r²SCAN+rVV10 run on trigonal NaMg₂PBr₂ (P3̄m1, #164) finished: computed electronic band gap = 2.17 eV
r2SCAN run on Sr2PbO4 (Pbam) finished: volumetric mass density = 6.75 g/cm3, energy above the convex hull of competing phases = -42 meV atom⁻¹, E_coh per atom = 4.79 eV/atom
r²SCAN+rVV10 run on orthorhombic chromium sulfide (CrS) (Cccm, #66) finished: atomic volume = 19.0 Å³/atom; vs experiment: CrS (P63/mmc): volume = 14.81 Å³/atom (diffraction)
r²SCAN+U run on Rb10Li4Fe5O20 (Cmc21) finished: enthalpy of formation = -1.55 eV/atom
HSE06 run on monoclinic rubidium gold selenide (RbAuSe₃) (C2/c, #15) finished: computed electronic band gap = 0.81 eV
r2SCAN run on NaMgPS4 (I-4) finished: atomic volume = 22.2 Å³/atom
PBEsol run on HfTaGaC (R3m) finished: volumetric mass density = 12.35 g/cm3, density of states at the Fermi energy = 0.28 per eV per atom
r²SCAN+U run on monoclinic calcium manganese oxide (CaMn₄O₈) (Cm, #8) finished: enthalpy of formation = -2.20 eV/atom
r2SCAN run on cubic rhodium phosphide (RhP₂) (Pa3̄, #205), without spin polarization finished: atomic volume = 15.3 Å³/atom
PBE run on NaFe3O5 (Cc) finished: atomic volume = 14.2 Å³/atom
r2SCAN run on trigonal SrCu₆ intermetallic (P3̄1m, #162) finished: enthalpy of formation = 0.05 eV/atom
r²SCAN+rVV10 run on Mg2ZrI6 (P-3m1) finished: atomic volume = 33.9 Å³/atom
PBE run on orthorhombic ScFe₆Ga₆ intermetallic (Immm, #71) finished: volumetric mass density = 7.34 g/cm3, E_coh per atom = 4.11 eV/atom, density of states at the Fermi energy = 0.58 per eV per atom
HSE06 run on orthorhombic GaSeI (Pca2₁, #29) finished: computed electronic band gap = 2.97 eV
PBE force theorem run on CsCoFeO4 (P63), transition: Curie finished: force-theorem Weiss temperature = -2063 K, magnon bandwidth from the magnetic force theorem = 466 meV
r2SCAN run on rhombohedral AgAu intermetallic (R3̄m, #166) finished: modulus of elasticity in shear = 27 GPa, elastic modulus = 75 GPa
r²SCAN+rVV10 run on ThMn4P2 (P42/mnm) finished: net magnetization = 0.00 μ_B/atom
r2SCAN run on cubic vanadium manganese arsenide (VMnAs) (F4̄3m, #216) finished: atomic volume = 15.6 Å³/atom; vs experiment: VMnAs (P4/nmm): volume = 14.97 Å³/atom (diffraction)
r²SCAN+rVV10 run on rhombohedral barium lead fluoride (BaPbF₆) (R3̄, #148) finished: volumetric mass density = 6.52 g/cm3, E_coh per atom = 4.34 eV/atom
r²SCAN+U run on CuMnBr4 (P2/m) finished: volumetric mass density = 4.55 g/cm3, energy above the convex hull of competing phases = 58 meV atom⁻¹, density of states at the Fermi energy = 0.36 per eV per atom
r2SCAN run on YPdAl (Pnma) finished: net magnetization = 0.00 μ_B/atom
vdW-DF-cx run on rhombohedral magnesium hafnium oxide (MgHfO₃) (R3c, #161) finished: computed electronic band gap = 5.21 eV
r²SCAN+rVV10 run on trigonal BaReO₃Cl₃ (P31c, #159) finished: volumetric mass density = 4.23 g/cm3, E_coh per atom = 4.86 eV/atom
r²SCAN+rVV10 run on LiTmTe2 (I-42d) finished: volumetric mass density = 5.03 g/cm3